{"compound": "hexagonal K3Bi", "space_group": "P6_3/mmc, hexagonal", "method": "PET-OMAD-S (machine-learned potential)", "single-crystal elastic constant C44 [GPa]": 4.65, "Hill-averaged Poisson ratio": 0.252, "isotropic aggregate VP [km/s]": 2.474, "transverse acoustic velocity vT in polycrystalline form [km/s]": 1.424, "Debye temperature from elastic constants [K]": 133.3}
{"compound": "MgCo6Ge3Si3", "space_group": "P-6m2, hexagonal", "method": "PET-OMat-S (machine-learned potential)", "single-crystal elastic constant C44 [GPa]": 74.45}
{"compound": "GaAl2P3", "space_group": "I-4m2, tetragonal", "method": "PET-OMat-S (machine-learned potential)", "single-crystal elastic constant C44 [GPa]": 61.39}
{"compound": "Cd2STe", "space_group": "R3m, rhombohedral", "method": "PET-OMAD-S (machine-learned potential)", "single-crystal elastic constant C44 [GPa]": 9.89, "Hill-averaged Poisson ratio": 0.369, "isotropic aggregate VP [km/s]": 3.458, "transverse acoustic velocity vT in polycrystalline form [km/s]": 1.577, "Debye temperature from elastic constants [K]": 171.8}
{"compound": "InGaAlP3", "space_group": "P6_3mc, hexagonal", "method": "PET-OMat-S (machine-learned potential)", "single-crystal elastic constant C44 [GPa]": 34.09, "Hill-averaged Poisson ratio": 0.262, "Vickers hardness (empirical model) [GPa]": 6.013, "isotropic aggregate VP [km/s]": 5.758, "transverse acoustic velocity vT in polycrystalline form [km/s]": 3.272, "Debye temperature from elastic constants [K]": 382.8}
{"compound": "HgZnSeTe", "space_group": "R3m, rhombohedral", "method": "MACE-MPA-0 (machine-learned potential)", "single-crystal elastic constant C44 [GPa]": 13.53, "Hill-averaged Poisson ratio": 0.331, "isotropic aggregate VP [km/s]": 3.077, "transverse acoustic velocity vT in polycrystalline form [km/s]": 1.546, "Debye temperature from elastic constants [K]": 165.7}
{"compound": "Ba2ZrSnO6", "space_group": "P4/mmm", "method": "MACE-MPA-0 (machine-learned potential)", "single-crystal elastic constant C44 [GPa]": 77.30}
{"compound": "ThRh3", "space_group": "Pm-3m", "method": "DFT (r2SCAN)", "single-crystal elastic constant C44 [GPa]": 85.32, "Hill-averaged Poisson ratio": 0.312, "isotropic aggregate VP [km/s]": 4.707, "transverse acoustic velocity vT in polycrystalline form [km/s]": 2.459, "Debye temperature from elastic constants [K]": 316.8}
{"compound": "Sn2CGe", "space_group": "P3m1", "method": "DFT-PBE", "single-crystal elastic constant C44 [GPa]": 31.95, "Hill-averaged Poisson ratio": 0.266, "Vickers hardness (empirical model) [GPa]": 5.209, "isotropic aggregate VP [km/s]": 4.330, "transverse acoustic velocity vT in polycrystalline form [km/s]": 2.445, "Debye temperature from elastic constants [K]": 284.0}
{"compound": "Ru2Cu3Al3", "space_group": "P-6m2, hexagonal", "method": "SevenNet-l3i5 (machine-learned potential)", "single-crystal elastic constant C44 [GPa]": 6.40}
{"compound": "Ge3C", "space_group": "P3m1, trigonal", "method": "MACE-MPA-0 (machine-learned potential)", "single-crystal elastic constant C44 [GPa]": 35.89}
{"compound": "Pd", "method": "DFT-PBEsol", "single-crystal elastic constant C44 [GPa]": 77.24, "transverse acoustic velocity vT in polycrystalline form [km/s]": 2.087, "Debye temperature from elastic constants [K]": 287.2, "measured": "C44 71.73 GPa (fcc, single crystal, 300 K, adiabatic), transverse speed of sound 1900 m/s (fcc), Debye temperature 275 K (fcc, calorimetric, approximate)"}
{"compound": "hexagonal diamond Sn", "method": "DFT (r2SCAN)", "single-crystal elastic constant C44 [GPa]": 20.63, "Hill-averaged Poisson ratio": 0.254, "Vickers hardness (empirical model) [GPa]": 3.835, "isotropic aggregate VP [km/s]": 3.717, "transverse acoustic velocity vT in polycrystalline form [km/s]": 2.135, "Debye temperature from elastic constants [K]": 215.0, "measured": "Sn (I41/amd): Poisson's ratio 0.36, Vickers hardness 5 kgf/mm², or 0.049 GPa (typical value), longitudinal speed of sound 3380 m/s, or 3.38 km/s (293 K), transverse speed of sound 1670 m/s (298 K, rolled); Sn (white, I41/amd): Debye temperature 189 K"}
{"compound": "Zr10Al3As3", "space_group": "P-62m, hexagonal", "method": "SevenNet-0 (machine-learned potential)", "single-crystal elastic constant C44 [GPa]": 24.67, "Hill-averaged Poisson ratio": 0.384, "isotropic aggregate VP [km/s]": 4.758, "transverse acoustic velocity vT in polycrystalline form [km/s]": 2.067, "Debye temperature from elastic constants [K]": 254.0}
{"compound": "Sn2Ge3Si3", "space_group": "P3m1, trigonal", "method": "DFT-PBEsol", "remark": "doubtful", "single-crystal elastic constant C44 [GPa]": 31.71, "Hill-averaged Poisson ratio": 0.330, "Vickers hardness (empirical model) [GPa]": 3.909, "isotropic aggregate VP [km/s]": 4.709, "transverse acoustic velocity vT in polycrystalline form [km/s]": 2.373, "Debye temperature from elastic constants [K]": 273.3}
{"compound": "B1 HfN", "method": "PBE+SOC", "single-crystal elastic constant C44 [GPa]": 117.2, "Hill-averaged Poisson ratio": 0.255, "isotropic aggregate VP [km/s]": 5.885, "transverse acoustic velocity vT in polycrystalline form [km/s]": 3.375, "Debye temperature from elastic constants [K]": 491.1, "measured": "C44 150 GPa (rock salt), Poisson's ratio 0.25 (cubic), Debye temperature 291 K (NaCl type, 298 K, diffraction, X-ray Debye-Waller factors)"}